DFT results

We ran GGA-PBEsol on Nb₄Ru₄C₃N (I4mm) and found that its V/N is 12.0 A^3/atom.
We ran r²SCAN on the Cd₂SnGeAs₄(100) surface (I4̄2m) (11.8 Å thick layer) and found that its conduction band minimum below the vacuum level is 4.67 eV.
Measurements on Zr3GeO8 (I-42m) find a volume of 10.91 Å³/atom (diffraction). When Zr₃GeO₈ (P4̄3m) is calculated with GGA-PBEsol, the V/N is 10.7 A^3/atom.
Measurements on CsCdCl3 (Pm-3m) find a = 5.2 Å (diffraction). We ran r²SCAN on cubic perovskite CsCdCl₃ and found that its unit cell dimension a is 5.260 Å.
We ran HSEsol on Hf2Zr6AsP7 (P4/mmm) (far pair) and found that its density of states within about 0.4 eV of the Fermi energy is 0.368 states/eV per atom.
We ran PET-MAD-S 1.6 (machine-learned potential) on AuCu₅ (Cmmm) and found that its V/N is 12.6 A^3/atom.
We ran GGA-PBEsol on Ba₆Zn₆Ge₃SnSi₂ (P6̄2m) and found that its formation energy is -0.46 eV per atom.
When Sr2AlNbO6 (Fm-3m) is calculated with HSE, the calculated largest energy gap near the Fermi level is 4.504 eV and the calculated HOMO-LUMO gap is 4.504 eV.
When a substitutional gallium impurity at the zinc site (Ga(Zn)) (next to 4 Al, 4 Ta and 4 Zn) in Ta₂Zn₃Al₃ (Pmmm) (1 out of 12) is calculated with HISS, the density of states within about 0.4 eV of the Fermi energy is 0.254 states/eV per atom.
We ran HSE on the Mg₆S₅Se(010) surface (C2/m) (11.1 Å thick layer) and found that its conduction band minimum below the vacuum level is 2.99 eV.
When the neutral silver vacancy (V(Ag)) (7-fold site) in Sr₇Pd₂Ag₂ (Imm2) (relative to the pure elements, supercell of 33 atoms) is calculated with HSE (remark: doubtful: it includes the strain energy of another functional's geometry), the ΔEf is 0.48 eV.
When the HfZrMoIr(110) surface (F4̄3m) (6.9 Å thick layer) is calculated with GGA-PBEsol, the electron work function is 4.41 eV.